Ni3Al2 (P4/mmm), +2.25% biaxial strain in the (001) plane by PBEsol -> volume 11.6 Å³ per atom
VPt$_{3}$ (Pm-3m) by revPBE -> volume 15.2 Å³ per atom [measured: volume = 14.49 Å³/atom (diffraction)]
TaNbC$_{2}$ (R-3m) by PBEsol -> lowest optical phonon at the zone centre (negative if imaginary) 106.7 cm⁻¹
WTaCuAl$_{5}$ (P4/mmm) by PBE -> volume 15.3 Å³ per atom
AgNi (P4/mmm), ε_[001] = +2.4%, uniaxial by CHGNet 0.3.0 (machine-learned potential) -> volume 14.5 Å³ per atom
Y$_{2}$Al$_{2}$GeSi (Amm2), at p = 8 GPa by PBEsol -> volume 18.1 Å³ per atom
Si$_{5}$C$_{3}$Ge$_{2}$ (I-4m2), biaxially strained by +1.5% in the (001) plane by SevenNet-0 (machine-learned potential) (remark: doubtful: it relaxed to a cell whose proportions differ from the given one's by over 8%) -> volume 14.2 Å³ per atom
Cs2AuInBr6 (Fm-3m) by PBE -> density 5.026 g/cm³, mean distance to the nearest neighbour 3.022 Å, lattice constant a 11.18 Å, mean distance from the Au site to its 6 nearest neighbours 2.802 Å
ZrTa7C8 (I4/mmm), +2.4% biaxial strain in the (001) plane by PBEsol -> lattice constant a 4.579 Å, lattice constant c 17.71 Å, density 13.01 g/cm³, mean distance to the nearest neighbour 2.205 Å, shortest distance from Ta to its first shell of neighbours 2.184 Å, longest distance from Ta to its first shell of neighbours 2.290 Å
MgCdHgSe3 (P3m1), +0.8% biaxial strain in the (11-20) plane by r2SCAN -> calculated smallest direct gap 0.592 eV
D022 NbPd$_{3}$ by PBEsol -> volume 15.0 Å³ per atom [measured: volume = 14.90 Å³/atom (diffraction)]
CdHgSSe (R3m), -1% uniaxial strain along [0001] by PBEsol -> volume 26.7 Å³ per atom
VNbO5 (Pm) by LDA -> calculated band gap 0.90 eV
Ca$_{4}$GeN$_{4}$ (P2$_{1}$/c), (010) biaxial strain, ε$_{∥}$ = +3%, ε$_{⊥}$ = 0 by r2SCAN -> mean distance to the nearest neighbour 2.135 Å, shortest distance from N to its first shell of neighbours 1.900 Å, longest distance from N to its first shell of neighbours 1.958 Å
SnSi3O8 (Pmmm), -2% biaxial strain in the (001) plane by PBEsol -> longest distance from Si to its first shell of neighbours 1.910 Å, strain normal to the (001) plane 0.535 %
CdMnSeTe (P3m1) by MACE-MPA-0 (machine-learned potential) -> volume 31.6 Å³ per atom
fluorite-type CoSi$_{2}$ (Fm-3m), biaxially strained by +2.4% in the (001) plane by PW91 -> volume 13.1 Å³ per atom [measured: unstrained CoSi2 (Fm-3m): volume = 12.87 Å³/atom (diffraction)]
PtSn$_{3}$S$_{7}$Se (P3m1) by HSE06 -> calculated smallest direct gap 2.008 eV
TaAl (P4/mmm), +2% uniaxial strain along [001], other dimensions held by PBE -> calculated band gap 0.00 eV [measured: unstrained TaAl (phase not stated): band gap = 0 eV (metallic, no gap)]
beta-CoGa, ε_[110] = -1.2%, uniaxial by PBE -> density of states within about 0.2 eV of the Fermi level 0.615 states/eV per atom, mean Fermi velocity 2.731 10⁵ m/s, energy relative to the unstrained cell 0.685 meV/atom, uniaxial stress, positive in tension -1.451 GPa
KNaBr$_{3}$ (R-3c) by PBE+D4 -> volume 32.3 Å³ per atom
hcp Cd (P63/mmc) by PBE -> volume 22.7 Å³ per atom [measured: volume = 21.59 Å³/atom (diffraction)]
SrZrN$_{2}$ (R-3m), biaxially strained by -2.4% in the (0001) plane by LDA -> energy relative to the unstrained cell 21.41 meV/atom, mean in-plane stress, positive in tension -10.26 GPa
WMoGeSi3 (P4mm), +3.6% biaxial strain in the (001) plane by LDA -> volume 14.4 Å³ per atom
MgZrO3 (Cm), -3.6% biaxial strain in the (001) plane, other dimensions held by rigid-ion Morse (force field) -> energy relative to the unstrained cell 42.06 meV/atom, mean in-plane stress, positive in tension -16.50 GPa
Cr$_{2}$Te$_{3}$ (R-3), ε_[0001] = +3.6%, uniaxial by PBEsol (remark: doubtful) -> density of states within about 0.2 eV of the Fermi level 0.303 states/eV per atom, spin polarisation near the Fermi level 41.25 %
EuPtAlGa$_{2}$ (Imm2) by r2SCAN (remark: doubtful: it includes the strain energy of another functional's geometry) -> formation energy -0.84 eV per atom
AlN, sheet by PBE+D4 -> calculated band gap 3.42 eV
ZnGeN2 (P3m1) by LDA -> lowest optical phonon at the zone centre (negative if imaginary) 120.8 cm⁻¹
TiO$_{2}$-II by GFN1-xTB (tight binding) (remark: doubtful) -> mean electron effective mass 4.20 electron masses [measured: TiO2 (anatase, I41/amd): electron mass = 1 m_e (smallest effective mass, slightly oxygen-deficient)]
HfSi$_{4}$CGe$_{4}$ (R3m) by PBEsol -> density of states within about 0.2 eV of the Fermi level 0.426 states/eV per atom
La$_{4}$Y$_{2}$O$_{9}$ (C2/m), at p = 15 GPa by PBEsol -> volume 13.6 Å³ per atom